Simulation summary

Formula	Space group	System	Theory	Result	measured
NaHgBi2	#123	-	r2SCAN+rVV10	formation energy -0.13 eV/atom	-
K3NaHfTe4	#62	-	r2SCAN+rVV10 with independent particles and HSE06's gap, where absorption reaches 1 per μm	photon energy at which absorption reaches 1 per μm 3.07 eV	-
KOs2O6	#2	-	DFT (r2SCAN)	volume 12.4 Å³/atom	KOs2O6 (Fd-3m): volume = 14.25 Å³/atom (diffraction)
CsK2	P63/mmc	-	DFT (r2SCAN)	phonon-limited resistivity at 300 K 10.1 μΩ cm	-
BaSbTe2	#123	wavelength: 633, thickness: 10	PBEsol, from the optical spectrum	plasma energy of the free electrons 5.45 eV	-
Ag2PbGeS4	#40	-	a calculation of effective masses (r2SCAN on HSE06's structure, without spin-orbit coupling)	mean hole mass 1.05 mₑ; density-of-states mass of the electrons 2.34 mₑ; electron mass in the lightest direction 0.28 mₑ; electron mass in the heaviest direction 1.92 mₑ; electrons' distance to the next band at their edge 0.43 eV; density-of-states mass of the holes 1.71 mₑ	-
K2NaInSb2	#64	-	r2SCAN+rVV10	volume 33.3 Å³/atom	-
VO2(OH)	#9	-	r2SCAN+D4	volume 9.1 Å³/atom	-
RbAgZnS2	#14	temperature: 300	r2SCAN+rVV10	lattice thermal conductivity along c at 300 K by the Boltzmann equation in r2SCAN 0.76 W/(m K)	-
ThB2	P6/mmm	-	DFT (PBEsol)	resistivity at 300 K of a square wire 8 nm wide 20.2 μΩ cm	-
RbScTe2	R-3m	-	hybrid DFT (HSE06)	calculated band gap 1.59 eV	-
HgAlS2	#2	-	r2SCAN+rVV10	formation energy -0.80 eV/atom	-
Li2ZnSi	#216	-	DFT (r2SCAN)	volume 13.5 Å³/atom	Li2ZnSi (P-3m1): volume = 16.06 Å³/atom (diffraction)
Mg3Ga2O6	#12	-	hybrid DFT (HSE06)	formation energy -2.35 eV/atom	-
Ba2HgBi	#225	-	r2SCAN+rVV10	formation energy -0.90 eV/atom	-
TlSbP2Se6	P21	-	G₀W₀@r2SCAN (with r2SCAN's spin-orbit coupling added)	calculated least direct gap by G0W0 with spin-orbit coupling 2.31 eV; calculated excess of the least direct gap over the band gap by G0W0 with spin-orbit coupling 0.04 eV	-